With DFT (r2SCAN), we obtain for Ga substituting for Sn in MnPd2Sn (space group Fm-3m) (1 in 8) a length of lattice vector a of 6.363 Å, a ⟨d_NN⟩ (dopant site, 8-fold coordination) of 2.665 Å and a relative change in volume per atom of -1.306 %.

With hybrid DFT (HSE06), we obtain for a Nb-for-Ga substitution in hexagonal GaYO₃ (space group P6₃cm) (site fraction 1/6) a length of lattice vector a of 6.195 Å, a c-axis lattice parameter of 11.44 Å, a ⟨d_NN⟩ (dopant site, 5-fold coordination) of 1.934 Å and a relative change in volume per atom of 3.123 %.

With hybrid DFT (HSE06), we obtain for a S-for-Br substitution (next to 1 Pd) in HgPdCs₂Br₆ (space group I4/mmm) (site fraction 1/24) a length of lattice vector a of 7.988 Å, a c-axis lattice parameter of 11.48 Å, an average distance from the impurity site to its closest neighbour of 2.213 Å and a relative change in volume per atom of -0.162 %.

Calculations on GaZn₇Ag₃Sr₃ (space group P1) (dopants on mutually distant sites) with DFT (r2SCAN) yield a length of lattice vector a of 8.586 Å, a unit cell dimension b of 8.535 Å, a c-axis lattice parameter of 9.003 Å and a minimum distance between the two gallium atoms of 4.363 Å.

With DFT (r2SCAN), we obtain for In₂RaP₂ (space group P6₃/mmc) a length of lattice vector a of 4.225 Å and a c-axis lattice parameter of 18.80 Å.

In experiments on MnCs2Se2 (Ibam), a = 7.589, b = 14.323, c = 6.684 Å (diffraction, on the paper's own axes). With DFT (r2SCAN), we obtain for MnCs₂Se₂ (space group Ibam) (remark: not the ground state) a length of lattice vector a of 7.591 Å, a unit cell dimension b of 14.47 Å and a c-axis lattice parameter of 6.780 Å.

Calculations on Ag₃SiTe₄ (space group I-42m) with DFT (r2SCAN) yield a length of lattice vector a of 6.255 Å, a c-axis lattice parameter of 12.49 Å, a density ρ of 5.860 g/cm^3, a ⟨d_NN⟩ of 2.624 Å and a minimum nearest-neighbour distance of 2.538 Å.

Calculations on a Be-for-Ir substitution (site 1 of 2) in Ir₃Fe (space group P4/mmm) (site fraction 1/24) with DFT-PBEsol yield a length of lattice vector a of 3.749 Å, a c-axis lattice parameter of 3.762 Å, a ⟨d_NN⟩ (dopant site, 12-fold coordination) of 2.623 Å and a relative change in volume per atom of -1.052 %.

Experiment gives LaCsS2 (R-3m) a = 4.306, c = 24.08 Å (α-NaFeO2 type, X-ray diffraction). Calculations on LaCsS₂ (space group R-3m) with DFT (r2SCAN) yield a length of lattice vector a of 4.334 Å and a c-axis lattice parameter of 24.25 Å.

Calculations on AgScBaS₂Se (space group Cmcm) with DFT (r2SCAN) yield a length of lattice vector a of 4.048 Å, a unit cell dimension b of 13.88 Å and a c-axis lattice parameter of 10.27 Å.

With DFT (r2SCAN), we obtain for a Ru-for-Rh substitution (4-fold site) in AgRh₃Sr₂Sb₄ (space group P-4m2) (dopant: Ru, 8.33%) a length of lattice vector a of 4.654 Å, a c-axis lattice parameter of 10.58 Å, a ⟨d_NN⟩ (dopant site, 4-fold coordination) of 2.708 Å and a relative change in volume per atom of -0.015 %.

Calculations on OsLi₂Cl₆ (space group R-3) with r2SCAN+D3(BJ) yield a length of lattice vector a of 6.162 Å and a c-axis lattice parameter of 17.10 Å.

Calculations on a P-for-N substitution (site 2 of 5) in Ga₃In₃N₅As (space group P3m1) (site fraction 1/20) with DFT (r2SCAN) yield a length of lattice vector a of 3.505 Å, a c-axis lattice parameter of 17.52 Å, a ⟨d_NN⟩ (dopant site, 4-fold coordination) of 2.407 Å and a relative change in volume per atom of 2.339 %.

Calculations on a Sn-for-Ge substitution in B20 RuGe (space group P2₁3) (dopant: Sn, 6.25%) with DFT (r2SCAN) yield a length of lattice vector a of 4.877 Å, a ⟨d_NN⟩ (dopant site, 13-fold coordination) of 2.853 Å and a relative change in volume per atom of 1.396 %.

Calculations on Ag substituting for Pd (next to 4 Pd and 8 Pt) in IrPt4Pd3 (space group C2/m) (1 in 12) with DFT (r2SCAN) yield a length of lattice vector a of 5.524 Å, a unit cell dimension b of 5.521 Å, a c-axis lattice parameter of 8.354 Å, a ⟨d_NN⟩ (dopant site, 12-fold coordination) of 2.798 Å and a relative change in volume per atom of 0.403 %.

With DFT (r2SCAN), we obtain for a Sn-for-Ga substitution (10-fold site) in Ga₄Ir₂Sc (space group R-3m) (site fraction 1/16) a length of lattice vector a of 4.345 Å, a c-axis lattice parameter of 20.95 Å, a ⟨d_NN⟩ (dopant site, 10-fold coordination) of 2.854 Å and a relative change in volume per atom of 1.760 %.